DFT results

RhNbSb (Pnma, No. 62) by DFT-r2SCAN -> shear modulus 64 GPa, Young's modulus 171 GPa
MgCaBaAs2 (Cmc2_1, No. 36) by r²SCAN+rVV10 -> shear modulus 30 GPa, Young's modulus 75 GPa
Ruddlesden-Popper SnBa2O4 by DFT-r2SCAN -> shear modulus 56 GPa, Young's modulus 144 GPa
Zn4MgY (P6/mmm, No. 191) by DFT-r2SCAN -> shear modulus 44 GPa, Young's modulus 111 GPa
Ga5As3Te3 (Pmm2, No. 25) by DFT-r2SCAN -> shear modulus 32 GPa, Young's modulus 78 GPa
TbLiS2 (R-3m, No. 166) by DFT-r2SCAN -> shear modulus 31 GPa, Young's modulus 76 GPa
MnPt2 (I41/amd) by DFT-r2SCAN -> shear modulus 89 GPa, Young's modulus 234 GPa
SnNa2S3 (Cmc2_1, No. 36) by DFT-r2SCAN -> shear modulus 9 GPa, Young's modulus 25 GPa
Cu3SiO5 (C2/m, No. 12) by r²SCAN+U -> shear modulus 43 GPa, Young's modulus 116 GPa
ScLiO2 (R-3m, No. 166) by DFT-r2SCAN -> shear modulus 71 GPa, Young's modulus 177 GPa
η-Al2NiTi3O by DFT-r2SCAN -> shear modulus 130 GPa, Young's modulus 311 GPa
ZrCe7O16 (P4/mmm, No. 123) by DFT-r2SCAN -> shear modulus 81 GPa, Young's modulus 213 GPa
AlHf3O (Cmcm, No. 63) by DFT-r2SCAN -> shear modulus 88 GPa, Young's modulus 222 GPa
Zr3GaC (Cmcm) by DFT-r2SCAN -> shear modulus 94 GPa, Young's modulus 230 GPa
InSbS2 (R-3m) by r²SCAN+rVV10 -> shear modulus 19 GPa, Young's modulus 52 GPa
EuGd2Te4 (P2/m) by DFT-r2SCAN -> shear modulus 22 GPa, Young's modulus 54 GPa
PdVTi2 (P4/mmm, No. 123) by DFT-r2SCAN -> shear modulus 53 GPa, Young's modulus 141 GPa
ZnFe (P4/mmm, No. 123) by DFT-r2SCAN -> shear modulus 56 GPa, Young's modulus 147 GPa
TbLi3Te3 (R-3, No. 148) by DFT-r2SCAN -> shear modulus 19 GPa, Young's modulus 47 GPa
CdNa2Ge2S6 (Cc, No. 9) by r²SCAN+rVV10 -> shear modulus 14 GPa, Young's modulus 35 GPa
Na2CN2 (I4/mmm, No. 139) by DFT-r2SCAN -> shear modulus 5 GPa, Young's modulus 14 GPa
SnMg2Se4 (Pnma, No. 62) by DFT-r2SCAN -> shear modulus 23 GPa, Young's modulus 60 GPa
β-CrAsO4 by r²SCAN+U -> shear modulus 67 GPa, Young's modulus 166 GPa
Y3Pd4 (R-3) by DFT-r2SCAN -> shear modulus 26 GPa, Young's modulus 72 GPa
ordered SrSe0.75S0.25 (R-3m, No. 166) by DFT-r2SCAN -> shear modulus 31 GPa, Young's modulus 76 GPa
ZnAl10O16 (R3m) by r²SCAN+rVV10 -> shear modulus 115 GPa, Young's modulus 293 GPa
TaNbB3 (Cmcm) by DFT-r2SCAN -> shear modulus 228 GPa, Young's modulus 546 GPa
Hf4ThN6 (Cmcm, No. 63) by r²SCAN+rVV10 -> shear modulus 135 GPa, Young's modulus 341 GPa
NbZrSi (I4/mmm, No. 139) by DFT-PBEsol -> shear modulus 63 GPa, Young's modulus 167 GPa
Ir6Th2B (Fm-3m, No. 225) by DFT-r2SCAN -> shear modulus 92 GPa, Young's modulus 245 GPa
M'-TaYO4 by DFT-r2SCAN -> shear modulus 76 GPa, Young's modulus 197 GPa [lab value: TaYO4 (P2/c): Young's modulus = 182 GPa (film, nanoindentation)]
ordered Ba0.5Ca0.5Te2 (P4/nbm, No. 125) by DFT-r2SCAN -> shear modulus 20 GPa, Young's modulus 51 GPa